First-principles data

TaNb2Mo3 (Pmma, #51) by SevenNet-0 (machine-learned potential) -> volume 17 Å³/atom
rhombohedral lanthanum ferrite by r2SCAN meta-GGA -> volume 12 Å³/atom [lab value: LaFeO3 (Pnma): volume = 12.11 Å³/atom (diffraction)]
Ag2H2F5 (Immm, #71) by r2SCAN meta-GGA -> volume 13 Å³/atom
Au3CuSn3 (R-3, #148) by HSEsol -> volume 21 Å³/atom
MnCr3Al4B4 (Cm, #8) by GGA-PBEsol -> volume 11 Å³/atom
Mg3AuAg2 (P4/mmm, #123) by r2SCAN meta-GGA -> volume 18 Å³/atom
SnGe2Si2 (P1, #1) by GFN1-xTB (tight binding) -> volume 25 Å³/atom
Ti2In (P63/mmc, #194) by GGA-PBEsol -> volume 18 Å³/atom
antimony trisulfide (P21/c, #14) by r²SCAN+D3(BJ) -> volume 26 Å³/atom [lab value: Sb2S3 (Pnma): volume = 24.37 Å³/atom (diffraction)]
Y4ZnAl3 (P4/mmm) by r²SCAN+SOC -> volume 23 Å³/atom
Fe4Pd2Pt3 (Fmm2, #42) by EAM (force field) -> volume 13 Å³/atom
CaPd3Au2 (R-3m, #166) by GGA-PBEsol -> volume 17 Å³/atom
Pt5SbSi (P4/mmm, #123) by GGA-PBEsol -> volume 16 Å³/atom
Mg3InO (Pm-3m, #221) by r2SCAN meta-GGA -> volume 16 Å³/atom
Zr3Ti2NbSn2Pb (Amm2) by GGA-PBEsol -> volume 21 Å³/atom
InAl2NAs2 (P1, #1) by GGA-PBEsol -> volume 19 Å³/atom
NaPdTl2F6 (I4/mmm, #139) by GGA-PBEsol -> volume 16 Å³/atom
Hf4NbS10 (C2/m, #12) by r²SCAN+D3(BJ) -> volume 22 Å³/atom
Au6Si (R-3, #148) by GGA-PBEsol -> volume 17 Å³/atom
La3Au4Sn2 (C2/m, #12) by r2SCAN meta-GGA -> volume 25 Å³/atom
V3WRh8 (C2/m) by GGA-PBEsol (remark: doubtful: it relaxed to a cell whose proportions differ from the given one's by over 8%) -> volume 14 Å³/atom
indium monotelluride (I4/mcm, #140) by GGA-PBEsol -> volume 31 Å³/atom [lab value: InTe (Fm-3m): volume = 29.22 Å³/atom (diffraction)]
BaIrNiAs2 (I-4m2, #119) by GGA-PBEsol -> volume 20 Å³/atom
LaCu2F6 (C2/m, #12) by GGA-PBEsol -> volume 15 Å³/atom
Hg2SnGeAs2P2 (C2) by MACE-MPA-0+D3(BJ) (machine-learned potential) -> volume 25 Å³/atom
Fe4Pd3Ni (I4/mmm) by r2SCAN meta-GGA -> volume 13 Å³/atom
TaCrAlC (P-6m2) by GGA-PBEsol -> volume 13 Å³/atom
CaLaIr4AsP3 (Imm2, #44) by PET-OMat-S (machine-learned potential) -> volume 18 Å³/atom
CdB2 (P6/mmm, #191) by r2SCAN meta-GGA -> volume 11 Å³/atom
AuAg2Sn4 (C2/m, #12) by r2SCAN meta-GGA -> volume 23 Å³/atom
PdAgO2 (P2/m) by GGA-PBEsol -> volume 13 Å³/atom
NiPdSi (P-62m, #189) by OFR2 -> volume 13 Å³/atom